calcium molybdenum oxide [I41/amd, tetragonal] was studied in DFT (r2SCAN), where its density equals 3.72 g/cm³, its energy above competing phases equals 43 meV/atom and its cohesive energy equals 5.89 eV/atom. In experiments on CaMoO4 (tetragonal, I41/a), the density is 4.35 g/cm³ (298 K).
AgKSe [P4/nmm, tetragonal] (element: Ag) was studied in PET-MAD, harmonic (on a structure that the potential relaxed and DFT didn't), where its lowest optical phonon at Γ (negative if imaginary) by a learned potential equals 51 cm⁻¹, its highest phonon at Γ without the LO shift by a learned potential equals 140 cm⁻¹, its lowest phonon among the waves that double the cell (negative if imaginary) by a learned potential equals 23 cm⁻¹, its most imaginary phonon (negative, or 0 if there is none) by a learned potential equals 0 cm⁻¹, its top of the phonon spectrum by a learned potential equals 167 cm⁻¹ and its mean phonon frequency by a learned potential equals 97 cm⁻¹.
Within DFT-PBE, BLiO6Si2 [I-42d, tetragonal] is found to have a volume of 11 Å³ per atom. Experiment gives BLiO6Si2 (P21) a volume of 11.12 Å³/atom (diffraction).
Within DFT (r2SCAN), EuGaPtSn [Cmc21, orthorhombic] is found to have a bulk modulus of 65 GPa.
gadolinium hexaboride [Pm-3m, cubic] was studied in DFT-PBE, where its formation energy equals -0.5 eV per atom.
BEL [C2/c, monoclinic] was studied in DFT-PBE, where its net magnetic moment equals 0.0 μB per atom.
Cs2MgPb4 [Imm2, orthorhombic] was studied in DFT-PBE, where its volume equals 53 Å³ per atom.
Within DFT (r2SCAN), TmMg5Tl3 [Amm2] is found to have a density of 7.02 g/cm³ and a states at Fermi level of 0.414 per eV per atom.
LiO4V2 spinel (element: Li) was studied in the filling of voids (a learned potential's choice of filling), where its Li atoms taken up per formula unit equals 1.
Within HSE06+D3, Br3Cl3W2 [P-62m, hexagonal] is found to have a volume of 26 Å³ per atom.
K2Mo2O5(C2O4)2·2H2O [P21/c, monoclinic] was studied in r2SCAN+U+rVV10, where its volume equals 12 Å³ per atom. Experiment gives it a volume of 12.91 Å³/atom (150 K, diffraction).
Within DFT (r2SCAN), MnNi3PtCu [C2] is found to have a density of 11.17 g/cm³, an energy above competing phases of 96 meV/atom, a cohesive energy of 4.62 eV/atom and a states at Fermi level of 0.69 per eV per atom.
GdPt2Cd5 [Immm] was studied in a learned potential, which relaxed it where DFT didn't, where its volume, as a learned potential alone relaxes it equals 20.78 Å³ per atom, its formation energy, as a learned potential alone relaxes it equals -0.422 eV per atom and its energy above rivals, as a learned potential alone relaxes it equals 47 meV per atom.
Within hybrid DFT (HSE06), Sr3Sn2O7 [Cmcm] is found to have a formation energy of -2.4 eV per atom.
lithium cobalt orthosilicate [P1, triclinic] was studied in r2SCAN+U, where its calculated band gap equals 3.8 eV.
Within DFT (r2SCAN), Cr3H2O6 [Cm, monoclinic] is found to have a density of 4.04 g/cm³, an energy above competing phases of 55 meV/atom and a cohesive energy of 4.87 eV/atom.